Computed values

Q: What does r2SCAN give for the (201) surface of ZrNbSi (space group Pnma)?
A: The vacuum work function is 3.85 eV.

Q: What does r2SCAN give for YGaO2 (space group P-3m1)?
A: The density ρ is 4.79 g cm⁻³, the decomposition energy (negative if stable) is 302 meV/atom, the atomisation energy per atom is 5.73 eV per atom and the Fermi-level density of states is 0.17 per eV per atom.

Q: What does r2SCAN give for MgBe2O3 (space group P61)?
A: The calculated band-gap energy is 6.16 eV.

Q: What does r2SCAN give for BeP2N4 (space group I-4)?
A: The V/N is 9.1 Å^3/atom.

Task: estimate the r2SCAN result for Nb10V14InSn7H2 (space group Cmmm).
Answer: calculated band-gap energy 0.00 eV

Q: What does r2SCAN+rVV10 give for Cu3Ga2Sb3 (space group P1)?
A: The formation energy per atom is 0.09 eV per atom.

Task: estimate the r2SCAN result for LaW2N3 (space group Cmmm).
Answer: formation energy per atom -0.71 eV per atom

Q: What does r2SCAN+U give for Ti3SiO6 (space group P1)?
A: The V/N is 10.8 Å^3/atom.

Q: What does r2SCAN+rVV10 give for BaCaIn4Bi2Sb2 (space group R-3m)?
A: The formation energy per atom is -0.54 eV per atom.

Q: What does a learned potential, harmonic, on a structure that the potential relaxed and DFT didn't give for YNiTiS5 (space group P3)?
A: The frequency of the softest zone-centre optic mode with a machine-learning interatomic potential (negative when imaginary) is 22 cm⁻¹, the highest Γ-point phonon frequency without LO-TO splitting (machine-learning potential) is 520 cm⁻¹, the MLIP-predicted frequency of the softest cell-doubling mode (negative for an unstable mode) is 11 cm⁻¹, the largest imaginary phonon frequency from a machine-learning potential (given as negative, 0 if none) is 0 cm⁻¹, the upper limit of the phonon spectrum predicted by an ML potential is 520 cm⁻¹ and the first moment of the normalised phonon DOS from a machine-learned potential is 231 cm⁻¹.

Q: What does r2SCAN+U give for Cu2ZnO3 (space group I-4m2)?
A: The density ρ is 5.97 g cm⁻³ and the decomposition energy (negative if stable) is 37 meV/atom.

Task: estimate the HSE06 result for TlCaF5 (space group C2/c).
Answer: calculated E_g (direct) 5.44 eV

Q: What does r2SCAN give for NaNi4O8 (space group C2/m) (remark: the magnetic order is undecided)?
A: The energy change from FM to the most stable non-FM ordering is 4 meV per magnetic atom.

Q: What does r2SCAN+rVV10 give for PdGa2Se4 (space group P21/c)?
A: The V/N is 24.6 Å^3/atom.

Task: estimate the r2SCAN result for V2SF4 (space group P4/nmm).
Answer: density ρ 3.33 g cm⁻³, decomposition energy (negative if stable) 173 meV/atom and atomisation energy per atom 4.88 eV per atom

Q: What does r2SCAN+rVV10 give for LaSi3As5 (space group P21)?
A: The formation energy per atom is -0.45 eV per atom.

Q: What does r2SCAN give for Re4Mn (space group R-3m)?
A: The largest local moment is 3.50 μ_B, the saturation magnetic polarisation J_s is 0.00 T, the unsigned degree of spin polarisation at E_F is 0.00 % and the energy change from FM to the most stable non-FM ordering is -84 meV per magnetic atom.

Q: What does PBEsol+DMFT at 600 K with a fixed double counting give for V4CP2 (space group P-62m)?
A: The magnetic-ion PDOS normalized to the total DOS at the poorer DMFT gap edge (0 when the gap is absent or determined by a wide band) is 0.00 %.

Task: estimate the r2SCAN result for TiRu2O6 (space group I4/mmm).
Answer: formation energy per atom -1.69 eV per atom

Q: What does r2SCAN give for HfV6Rh (space group P21/m)?
A: The formation energy per atom is -0.22 eV per atom.

Q: What does r2SCAN+rVV10 give for BiAl3O6 (space group P-3)?
A: The V/N is 11.3 Å^3/atom.

Q: What does r2SCAN+U give for ZnCoO2 (space group P-4m2)?
A: The V/N is 11.9 Å^3/atom.

As measured, SbO2 (Pna21) has a band gap of 3.26 eV (powder, UV-vis absorption at room temperature).
Q: What does r2SCAN give for SbO2 (space group Pna21)?
A: The calculated band-gap energy is 2.62 eV.

Task: estimate the r2SCAN result for Mn2Ni4Al3 (110) (space group I4/mmm).
Answer: surface energy γ 1.72 J/m^2

Q: What does r2SCAN+rVV10 give for YCrNbO7 (space group P-1)?
A: The formation energy per atom is -2.72 eV per atom.

In experiments on CoCO3 (R-3c), the saturation magnetisation is 0.0603 T (in the basal plane, spontaneous weak ferromagnetic moment of canted antiferromagnet, not sublattice saturation).
Q: What does r2SCAN give for CoCO3 (space group R-3c)?
A: The largest local moment is 2.59 μ_B, the saturation magnetic polarisation J_s is 0.00 T and the energy change from FM to the most stable non-FM ordering is -10 meV per magnetic atom.

Q: What does HSE06+D3 give for In2TeS5 (space group P-1)?
A: The calculated E_g (direct) is 2.35 eV and the density ρ is 4.62 g cm⁻³.

Q: What does r2SCAN give for TaPd2Ge3 (space group P212121)?
A: The V/N is 16.6 Å^3/atom.

As measured, Ba3(BO3)2 (phase not stated) has a refractive index of 1.768 (at 589 nm, greatest principal value).
Task: estimate the r2SCAN, of the electrons alone, at long wavelengths result for Ba3(BO3)2 (space group R-3c).
Answer: refractive index n 1.765 and optical anisotropy Δn 0.148

Task: estimate the r2SCANh result for Cs2Mn2InAsF6 (space group C2221).
Answer: V/N 18.1 Å^3/atom

Task: estimate the r2SCAN result for La4Mo6O19 (space group I23).
Answer: shear modulus of elasticity 68 GPa and elastic modulus (E) 169 GPa

Q: What does r2SCAN+U give for Mo2O5 (space group P-1)?
A: The K_0 is 39 GPa.